* HfVS2Te2 (space group No. 10), arsenic-for-tellurium substitution, 1 in 8: r2SCAN+D3(BJ) unit-cell parameter a 6.253 Å, b-axis lattice constant 3.548 Å, c-axis lattice parameter 6.426 Å, average nearest-neighbor distance at the 3-coordinate dopant site 2.581 Å, per-atom volume change ΔV/V_0 -1.673 %
* indium(III) antimonide (space group No. 156), germanium-for-antimony substitution, 1 in 18: r²SCAN unit-cell parameter a 4.602 Å, c-axis lattice parameter 7.579 Å, average nearest-neighbor distance at the 4-coordinate dopant site 2.639 Å, per-atom volume change ΔV/V_0 -1.298 %
* CaCu2GeS4 (space group I-42m), Se substituting for S, 1 in 16: r²SCAN unit-cell parameter a 5.927 Å, c-axis lattice parameter 9.345 Å, average nearest-neighbor distance at the 3-coordinate dopant site 2.436 Å, per-atom volume change ΔV/V_0 0.522 %
* TiMo5Ge2 (space group P-4m2): r²SCAN unit-cell parameter a 4.958 Å, c-axis lattice parameter 4.889 Å
* MgCdSeTe (space group Cc): HSE unit-cell parameter a 8.876 Å, b-axis lattice constant 8.874 Å, c-axis lattice parameter 7.675 Å, ρ 4.614 g/cc, ⟨d_NN⟩ 2.660 Å, angle β between the conventional lattice vectors a and c 125.2 degrees
* ScFe6Ge4 (space group No. 166): r²SCAN (remark: not the ground state) unit-cell parameter a 5.090 Å, c-axis lattice parameter 20.16 Å [measured: a = 5.071 Å (295 K, powder X-ray diffraction)]
* Ba2AgO3 (space group No. 71), nitrogen-for-oxygen substitution (next to 2 Ag), 1 in 15: r²SCAN unit-cell parameter a 3.759 Å, b-axis lattice constant 4.300 Å, c-axis lattice parameter 13.51 Å, average nearest-neighbor distance at the 2-coordinate dopant site 2.115 Å, per-atom volume change ΔV/V_0 0.090 %
* KGa3 (space group No. 22), tin-for-gallium substitution (5-fold site), 1 in 18: r²SCAN unit-cell parameter a 8.775 Å, b-axis lattice constant 8.961 Å, c-axis lattice parameter 14.86 Å, average nearest-neighbor distance at the 5-coordinate dopant site 2.773 Å, per-atom volume change ΔV/V_0 2.119 %
* MgZn5Te6 (space group No. 156): r²SCAN unit-cell parameter a 4.347 Å, c-axis lattice parameter 21.56 Å
* PtSSe (space group No. 8): HSE06+D3 unit-cell parameter a 12.25 Å, b-axis lattice constant 3.616 Å, c-axis lattice parameter 8.200 Å, ρ 8.513 g/cc, ⟨d_NN⟩ 2.409 Å, angle β between the conventional lattice vectors a and c 99.57 degrees
* Ag2Sn3Se8 (space group No. 12): r²SCAN unit-cell parameter a 13.03 Å, b-axis lattice constant 7.619 Å, c-axis lattice parameter 6.943 Å, ρ 5.871 g/cc, ⟨d_NN⟩ 2.655 Å, angle β between the conventional lattice vectors a and c 98.90 degrees
* YNbN2 (space group No. 62): r²SCAN unit-cell parameter a 5.659 Å, b-axis lattice constant 3.249 Å, c-axis lattice parameter 10.96 Å
* Cs2TcCl4I2 (space group No. 139): r²SCAN unit-cell parameter a 7.880 Å, c-axis lattice parameter 9.826 Å
* Sc6PtSn2 (space group No. 157), cadmium-for-tin substitution, 1 in 12: r²SCAN unit-cell parameter a 8.031 Å, c-axis lattice parameter 3.637 Å, average nearest-neighbor distance at the 9-coordinate dopant site 3.091 Å, per-atom volume change ΔV/V_0 0.038 %
* Sc2Ru12P7 (space group No. 174), selenium-for-phosphorus substitution (7-fold site), 1 in 14: r²SCAN unit-cell parameter a 9.312 Å, c-axis lattice parameter 3.900 Å, average nearest-neighbor distance at the 7-coordinate dopant site 2.472 Å, per-atom volume change ΔV/V_0 0.774 %
* Mg3Sc2SiO8 (space group No. 8): HSE unit-cell parameter a 16.58 Å, b-axis lattice constant 3.236 Å, c-axis lattice parameter 5.709 Å
* Sr4CaS5 (space group I4/mmm): HSE unit-cell parameter a 4.228 Å, c-axis lattice parameter 29.83 Å, ρ 3.430 g/cc, ⟨d_NN⟩ 2.942 Å, minimum interatomic distance 2.892 Å
* ScGa2N3 (space group Cmc21): r²SCAN unit-cell parameter a 3.286 Å, b-axis lattice constant 17.33 Å, c-axis lattice parameter 5.171 Å
* VPd, (001)-oriented film, about 12 Å thick: GGA-PBEsol unit-cell parameter a 3.058 Å, ⟨d_NN⟩ 2.571 Å, distance between the outermost atomic planes 10.13 Å
* TlGaF6 (space group R-3), Si substituting for Ga, 1 in 4: r²SCAN unit-cell parameter a 5.108 Å, c-axis lattice parameter 14.15 Å, average nearest-neighbor distance at the 6-coordinate dopant site 1.697 Å, per-atom volume change ΔV/V_0 0.038 %
* Ga2PSb (space group No. 122): HSE unit-cell parameter a 5.805 Å, c-axis lattice parameter 11.51 Å, ρ 5.003 g/cc, ⟨d_NN⟩ 2.451 Å, minimum interatomic distance 2.389 Å
* tungsten(IV) selenide (space group No. 187), molybdenum-for-tungsten substitution (site 1 of 3), 1 in 12: r2SCAN+rVV10 unit-cell parameter a 3.303 Å, c-axis lattice parameter 26.48 Å, average nearest-neighbor distance at the 6-coordinate dopant site 2.531 Å, per-atom volume change ΔV/V_0 -0.040 %
* stannite Cu2HgGeS4 (space group I-42m), Re substituting for Cu, 1 in 8: r²SCAN unit-cell parameter a 5.550 Å, c-axis lattice parameter 10.53 Å, average nearest-neighbor distance at the 4-coordinate dopant site 2.266 Å, per-atom volume change ΔV/V_0 1.871 %
* Mg2Hg3SSe4 (space group Cm): r²SCAN unit-cell parameter a 7.396 Å, b-axis lattice constant 4.276 Å, c-axis lattice parameter 17.55 Å, ρ 6.032 g/cc, ⟨d_NN⟩ 2.592 Å, mean separation ⟨d⟩ between mercury and its 4 closest neighbors 2.653 Å